| compound | space group | case | method | remark | result | lab value |
|---|---|---|---|---|---|---|
| V3Se2Te4 | P-6m2, no. 187 | - | optB86b-vdW | - | largest spin moment on one atom 0.890 μB | - |
| CoLa2SrBaTe2O12 | R3, no. 146 | - | r2SCAN+rVV10 | - | largest spin moment on one atom 2.626 μB | - |
| Fe6GdGe6 | Cmcm, no. 63 | - | PBE+U | - | largest spin moment on one atom 6.950 μB | - |
| AlFe3Mn2S8 | R-3m, no. 166 | - | HSE | - | largest spin moment on one atom 4.303 μB | - |
| VLuPO | Pmma, no. 51 | +2% biaxial strain in the (100) plane | r²SCAN | - | largest spin moment on one atom 2.058 μB; energy relative to the unstrained cell 10.21 meV/atom; mean in-plane stress, positive in tension 4.649 GPa | - |
| FeVO4 (iron(III) vanadate) | C2/m, no. 12 | - | HSE | not the ground state | largest spin moment on one atom 4.125 μB | FeVO4 (P-1): ordered moment 4.51 μB (for Fe, the largest of three sites, along the ellipse's major axis, at 2 K, by neutron diffraction) |
| PtCrF6 | P-31c, no. 163 | - | r2SCAN+rVV10 | - | largest spin moment on one atom 2.572 μB | - |
| MgMn2SSe2 | Imm2 | - | LDA | not the ground state | largest spin moment on one atom 4.213 μB | - |